First-principles data

Task: estimate the HISS result for Ba3Zn2O5 (#71).
Answer: average volume per atom 16.6 Å^3/atom

Q: What does HSEsol give for ZrIn3 (#139) ((001) biaxial strain, ε = -1.2%)?
A: The average volume per atom is 21.2 Å^3/atom.

Task: estimate the MACE-MPA-0 (machine-learned potential) result for MgScAu2Si2 (P-6m2).
Answer: average volume per atom 17.7 Å^3/atom

Q: What does LDA give for half-Heusler TiIrAs (at 4 gigapascals)?
A: The average volume per atom is 16.3 Å^3/atom.

Q: What does r2SCAN+SOC give for MgPtPdAl (#216)?
A: The average volume per atom is 14.8 Å^3/atom.

Q: What does r²SCAN give for Sc2IrPd (Cmmm)?
A: The average volume per atom is 17.2 Å^3/atom.

Q: What does HSE give for ordered Si0.5Ge0.125Sn0.375 (#160)?
A: The average volume per atom is 25.5 Å^3/atom.

Q: What does EAM (force field) give for MgPd5 (Cmmm) (-1.2% biaxial strain in the (001) plane)?
A: The average volume per atom is 15.5 Å^3/atom.

Task: estimate the LDA result for CsNa2RhCl6 (#148) (at 2 gigapascals).
Answer: average volume per atom 24.9 Å^3/atom

Task: estimate the WC result for Ge3As4 (#215).
Answer: average volume per atom 22.8 Å^3/atom

Q: What does r²SCAN give for Mg3RhGa2 (Immm) (+2% uniaxial strain along [100])?
A: The average volume per atom is 17.9 Å^3/atom.

Task: estimate the PET-OMat-S (machine-learned potential) result for IrPt2Ag (Pmmm).
Answer: average volume per atom 15.7 Å^3/atom

Q: What does WC give for RhIn2 (I4/mcm)?
A: The average volume per atom is 19.8 Å^3/atom.

Q: What does LDA give for TiTa2W3 (Cmm2)?
A: The average volume per atom is 16.0 Å^3/atom.

Q: What does r²SCAN give for LiCuGa2Se2S2 (#5)?
A: The average volume per atom is 20.6 Å^3/atom.

Q: What does GGA-PBEsol give for TaSi5C4Ge2 (#156)?
A: The average volume per atom is 13.4 Å^3/atom.

Task: estimate the rev-vdW-DF2 result for SnPbS2 (#6).
Answer: average volume per atom 25.4 Å^3/atom

Task: estimate the MEAM (force field) result for Si7C (#121) (at 10 gigapascals).
Answer: average volume per atom 16.2 Å^3/atom

Q: What does AM05 give for TiCoSi (#186)?
A: The average volume per atom is 12.8 Å^3/atom.

Task: estimate the SCAN+rVV10 result for Ca2NH (#164).
Answer: average volume per atom 16.0 Å^3/atom
When Ca2NH (Fd-3m) is measured, the volume is 16.28 Å³/atom (293 K, diffraction).

Q: What does rVV10 give for Zr3S3SeTe2 (Cm)?
A: The average volume per atom is 26.8 Å^3/atom.

Task: estimate the HSE03 result for Ti4GaSn (#187).
Answer: average volume per atom 17.0 Å^3/atom

Task: estimate the LDA result for TiPtS3Se (P3m1) (-0.8% biaxial strain in the (0001) plane).
Answer: average volume per atom 18.1 Å^3/atom

Task: estimate the rev-vdW-DF2 result for AuSn (#11).
Answer: average volume per atom 22.3 Å^3/atom
Experimentally, AuSn (P63/mmc) has a volume of 22.35 Å³/atom (diffraction).